Simulation summary

| compound | symmetry | case | experiment | method | remark | result |
|---|---|---|---|---|---|---|
| Ge1 Mg2 O4 Sn1 | Cm | uniaxially strained by -3% along [100] | - | rev-vdW-DF2 | - | energy relative to the unstrained cell 5.678 meV/atom; uniaxial stress, positive in tension -4.578 GPa |
| B33 HfPt | Cmcm | - | - | PBE | - | density of states within about 0.2 eV of the Fermi level 0.487 states/eV per atom; mean Fermi velocity 4.187 10⁵ m/s |
| Hf1 Si4 Ta2 Ti1 | Pmmm | under 10 GPa pressure | - | PBEsol | - | lattice constant a 3.552 Å; lattice constant b 4.428 Å; lattice constant c 7.449 Å; density 9.931 g/cm³; mean distance to the nearest neighbour 2.554 Å |
| vaesite (nickel disulfide) | - | biaxial ε<sub>∥</sub> = +2%, (001) plane | - | WC | - | density of states within about 0.4 eV of the Fermi level 0.703 states/eV per atom |
| titanium nitride | - | biaxial ε<sub>∥</sub> = +1%, (110) plane | - | PBE | - | density of states within about 0.2 eV of the Fermi level 0.435 states/eV per atom; mean Fermi velocity 6.851 10⁵ m/s; energy relative to the unstrained cell 3.285 meV/atom; mean in-plane stress, positive in tension 5.559 GPa |
| Bi1 N1 O2 Sr1 | I4/mcm | - | - | PBEsol | - | lattice constant a 5.911 Å; lattice constant c 8.454 Å; density 7.704 g/cm³; mean distance to the nearest neighbour 2.232 Å |
| Al8 S3 Se3 Te2 | P3m1 | - | - | PBE+D3(BJ) | - | density 3.383 g/cm³; mean distance to the nearest neighbour 2.457 Å; lattice constant a 3.749 Å; lattice constant c 32.43 Å; mean distance from the Al site to its 4 nearest neighbours 2.487 Å |
| cubic double perovskite barium zinc tungstate | - | - | volume 13.37 Å³/atom (diffraction) | PET-MAD-S 1.6+D3(BJ) (machine-learned potential) | - | volume 13.3 Å³ per atom |
| Bi8Se3S | P3m1 | - | - | GFN1-xTB (tight binding) | doubtful: it relaxed to a cell whose proportions differ from the given one's by over 8% | volume 27.9 Å³ per atom |
| NaVS2 | C2/m | +3% biaxial strain in the (001) plane | - | PBEsol | doubtful | density of states within about 0.4 eV of the Fermi level 0.720 states/eV per atom |
| Al1 Cu2 In1 Se4 | P-3m1 | uniaxially strained by +1.5% along [11-20] | - | GLLB-SC | - | hole mass (harmonic mean over directions) 0.657 m_e |
| bcc lead | - | - | - | PBE | doubtful | energy relative to the fcc structure 27.73 meV/atom |
| Ge1 Mg2 N4 Si1 | P2<sub>1</sub> | - | - | PET-OMat-S (machine-learned potential) | - | shear modulus (Hill average) 95.68 GPa; Young's modulus (Hill average) 238.4 GPa; Poisson's ratio (Hill average) 0.246; longitudinal speed of sound in a polycrystal 8.732 km/s; transverse speed of sound in a polycrystal 5.068 km/s; elastic Debye temperature 743.0 K |
| Ga2AlAs3 | Imm2 | - | - | PBE | - | computed band gap 0.99 eV |
| Hf1 O6 Sr2 Zr1 | P4/mmm | - | - | PBE+U | doubtful | hole mass (harmonic mean over directions) 1.300 m_e |
| Hf3GeO8 | P-4m2 | - | - | r2SCAN | - | computed band gap 1.53 eV |